First-principles data

When ordered Ba0.5Sr0.5TiO3 (space group P4/mmm) (-2.4% uniaxial strain along [100]) is calculated with RPBE, the effective mass of electrons is 0.60 m₀.

We ran DFT-PBEsol on Fe6Co6PtNi (space group P4mm) (at 8 GPa) and found that its average DOS within approximately ±0.4 eV of the Fermi level is 0.914 states/eV per atom, its spin polarisation in the vicinity of the Fermi level is -59.47 % and its largest local magnetic moment (spin contribution) is 2.708 Bohr magnetons.

We ran LAK on Ni2H (space group R-3m) (remark: doubtful) and found that its volume per atom is 8 Å3/atom.

When Fe3Co2Ni7 (space group Amm2) (+1% uniaxial strain along [001]) is calculated with MACE-MPA-0 (machine-learned potential), the energy relative to the unstrained structure is 0.865 meV per atom and the tension-positive uniaxial stress is 2.444 GPa.

When ScB5N6 (space group P-62m) (on the lattice of AlB5N6) is calculated with r2SCAN+D3(BJ), the calculated minimum direct band gap is 2.404 eV.

When HfTaCSi (space group R3m) is calculated with MACE-MPA-0 (machine-learned potential), the minimum optical phonon frequency ω_min at the Γ point (imaginary modes negative) is 96.07 cm⁻¹.

When Nb3AsP2 (space group C2) is calculated with PET-OMAD-S (machine-learned potential), the bulk modulus B_0 is 170 GPa.

We ran DFT-PBE on Ti3Zn (space group Pmm2) (-1.5% biaxial strain in the (001) plane) and found that its volume per atom is 16 Å3/atom.

When a freestanding sheet of ZnGeBr6 is calculated with DFT-PBEsol, the calculated band gap is 1.5 eV.

When ordered AlIn0.5Ga0.5Se3 (space group R3) is calculated with DFT-PBE, the formation energy per atom is -0.6 eV atom⁻¹.

When Cs2FeCdGe6N6 (space group Fm-3m) is calculated with DFT-HSE06, the calculated band gap is 2.8 eV.

We ran DFT-PBE on HfZrTiN3 (space group Imm2) (-1.6% biaxial strain in the (001) plane) and found that its average DOS within approximately ±0.2 eV of the Fermi level is 0.386 states/eV per atom, its energy relative to the unstrained structure is 9.582 meV per atom and its mean in-plane normal stress in the tension-positive convention is -8.587 GPa.

We ran DFT-r2SCAN on HfSiO4 (space group P-6m2) (+1% biaxial strain in the (10-10) plane) and found that its energy relative to the unstrained structure is 1.688 meV per atom and its mean in-plane normal stress in the tension-positive convention is 1.192 GPa.

When Zr2OsCu (space group P4/mmm) (+0.8% uniaxial strain along [110]) is calculated with SevenNet-l3i5 (machine-learned potential), the energy relative to the unstrained structure is 0.402 meV per atom and the tension-positive uniaxial stress is 0.912 GPa.

When MnP-type iridium monosilicide (+2.25% shear strain between [100] and [010]) is calculated with DFT-PBE, the minimum optical phonon frequency ω_min at the Γ point (imaginary modes negative) is 80.60 cm⁻¹.

We ran PET-MAD-S 1.6 (machine-learned potential) on Na2CuBr3 (space group P-3m1) and found that its volume per atom is 23 Å3/atom.

We ran vdW-DF-cx on SnO2 (tin(IV) oxide) (space group P42/nmc) and found that its volume per atom is 12 Å3/atom. Experimentally, SnO2 (P42/mnm) has a volume of 11.91 Å³/atom (diffraction).

When HfSSe (space group P3m1) (+2% uniaxial strain along [11-20]) is calculated with DFT-HSE06 (remark: doubtful: the step to a band edge, which was taken from another method's bands, may not hold here), the calculated band gap is 1.3 eV.

When GeSi3O8 (space group R3m) is calculated with AM05, the volume per atom is 18 Å3/atom.

We ran DFT-PBEsol on WCrO6 (space group P4/mmm) and found that its mass per unit volume is 5.412 g/cm³, its average distance from each atom to its closest neighbor is 1.832 Å, its lattice parameter a is 3.719 Å, its c-axis length is 7.360 Å and its ⟨d⟩ from the Cr site to its 6 NNs is 1.835 Å.

We ran DFT-PBEsol on SnPbSeTe (space group P4/mmm) (-1.5% uniaxial strain along [001]) and found that its average transverse strain is 0.071 %.

We ran DFT-PBEsol on Co2OS (space group R-3m) (spins alternating (11-20) planes) and found that its net magnetization is 0.0 μB/atom.

When ordered Sn0.5Ge0.25Si0.25O2 (space group I-4) is calculated with HSE06@PBE, the calculated minimum direct band gap is 3.075 eV.

When TiMoS4 (space group P2/m) is calculated with PBE+D3(BJ), the distance from titanium to the closest atom in its first coordination shell is 2.401 Å and the d_max from Ti to its first coordination shell is 2.406 Å.